## NaHgI3 in C2/m
GGA-PBEsol results
hole effective mass mh* harmonically averaged over directions: 0.549 m0
polycrystalline shear modulus in the Voigt-Reuss-Hill approximation: 3.10 GPa
Young's modulus E in the Hill approximation: 8.57 GPa
ν_VRH: 0.385
longitudinal wave velocity of the polycrystalline aggregate: 1.796 km/s
transverse sound velocity vt of the polycrystalline aggregate: 0.778 km/s

## LiRhF4 in Cmmm, No. 65
r2SCAN+D3(BJ) results
average volume per atom: 11.0 Å^3/atom

## Cs2RuClBr5 in I4mm, No. 107
HSE06 results
average volume per atom: 36.1 Å^3/atom

## RuPt in P4/mmm, No. 123
PBEsol+SOC results
average volume per atom: 14.1 Å^3/atom

## CsKRb2Mg4Bi4 in I4mm
GGA-PBEsol results
minimum optical phonon frequency ω_min at the Γ point (imaginary modes negative): 48.76 1/cm

## PbHg2ZnSe4 in Pm, No. 6
HSE06 results
average volume per atom: 29.3 Å^3/atom

## Mg5SSe4 in I4/mmm, No. 139, (001) in-plane biaxial strain of +0.75%
evGW@r2SCAN results
computed Eg: 3.47 eV

## Li2GeI4 in C2/m
GGA-PBEsol results
conduction-band effective mass: 0.27 m0

## rock-salt SnAs in Fm-3m, No. 225, pressurized to 4 GPa
PET-OMAD-S (machine-learned potential) results
longitudinal wave velocity of the polycrystalline aggregate: 4.230 km/s
transverse sound velocity vt of the polycrystalline aggregate: 2.109 km/s
θD from elastic constants: 251.0 K
experimental value: SnAs (Fm-3m) at ambient pressure: Debye temperature 204 K (single crystal, calorimetric, T^3 term of low-temperature specific heat)

## CaGaSiN in P4/nmm, No. 129
r²SCAN results
average volume per atom: 16.8 Å^3/atom

## Na2YBiO4 in P2/m, No. 10
HSE12 results
minimum optical phonon frequency ω_min at the Γ point (imaginary modes negative): -57.71 1/cm

## Li2ClI in I-42d, -3% biaxial strain in the (001) plane
GW (G0W0@r2SCAN) results
computed Eg: 7.08 eV

## Hf3TaO in Pm-3m
SOGGA results
DOS within ~0.2 eV of EF: 0.511 states/eV per atom

## VO in P4/nmm, +2.25% shear strain between [100] and [001]
LDA results
DOS within ~0.2 eV of EF: 0.664 states/eV per atom
avg. Fermi velocity vF: 3.705 10⁵ m/s
total energy per atom referenced to zero strain: -0.360 meV/atom
τ_shear: -0.307 GPa

## Si4C3Ge in P-43m, No. 215, pressurized to 3 GPa
HSE06 results
computed Eg: 0.00 eV

## BaPd2Pt2Ag in Imm2, No. 44
GGA-PBEsol results
density ρ: 12.55 g/cc
mean NN distance: 2.832 Å
cell parameter a: 5.357 Å
lattice parameter b: 5.471 Å
lattice parameter c: 7.662 Å
average nearest-neighbor distance at the 16-coordinate Ba site: 3.211 Å